Simulation summary

monoclinic Au1 Co1 S2 [P2/c] | GGA-PBEsol | atomic volume 16.0 Å³/atom
Mg3ZnAl3 [P63/m] | r²SCAN | atomic volume 18.1 Å³/atom
monoclinic Hg6 S1 Se1 Te4 [Cm] | AM05 | atomic volume 32.5 Å³/atom
SrTeO4 [Pbcn] | HSE | atomic volume 15.4 Å³/atom; vs measured: volume = 15.40 Å³/atom (295 K, diffraction)